DFT (LDA) run on zircon ScVO4, Fe atom occupying a vanadium lattice site (Fe(V)), doped with 12.5% iron (remark: doubtful) finished: calculated widest gap near the Fermi level = 0.547 eV; vs measured: undoped ScVO4 (I41/amd): optical gap = 3.49 eV (77 K, lowest band of the luminescence excitation spectrum)
DFT-HSE06 run on BaFeTeO6 (P312), neutral Te interstitial, 27-atom cell (remark: doubtful) finished: calculated widest gap near the Fermi level = 1.132 eV
DFT (LDA) run on arsenopyrite-type RhSb2, (001) face, 6.0 Å thick finished: calculated band gap = 0.00 eV
AM05 run on WMo2Se6, neutral Mo vacancy (site 1 of 2) in a sheet, 27-atom cell, from the pure elements (remark: doubtful: it includes the strain energy of another functional's geometry) finished: defect formation energy = 5.78 eV
vdW-DF run on RbNa2Au3Bi2 (R-3m), Cs substituting for Rb, 1 in 4 (remark: doubtful: it includes the strain energy of another functional's geometry) finished: substitution energy = -0.08 eV
DFT-r2SCAN run on inverse Heusler Fe2CoGe, Ru atom occupying a Fe lattice site (RuFe) (next to 4 Co and 4 Fe), 1 in every 16 substituted finished: substitution energy = 0.82 eV
DFT-PBEsol run on Rh3Sn4 (R-3m), (10-11) face, 3.5 Å thick finished: density of states within about 0.2 eV of the Fermi level = 0.782 states/eV per atom
DFT-HSE06 run on Rh3Pd (P4/mmm) finished: calculated band gap = 0.00 eV
DFT-HSE06 run on Ti3CrN4 (Pmmm), neutral interstitial H atom (H(i)), 32-atom simulation cell (remark: doubtful) finished: net spin moment of the cell = 7.022 μB
DFT-HSE06 run on Hf2Ta4NbC7 (I4mm) finished: energy of formation = -0.83 eV/atom
DFT-HSE06 run on CoNi7Ge4 (Pm) finished: density of states within about 0.4 eV of the Fermi level = 0.295 states/eV per atom
DFT-PBEsol run on BaNi2Sn2O7 (I4/mmm), neutral O vacancy (3-fold site), 24-atom cell (remark: not the ground state) finished: mean outward shift of the defect site's first shell of neighbours = -0.100 Å, largest shift of a host atom = 0.363 Å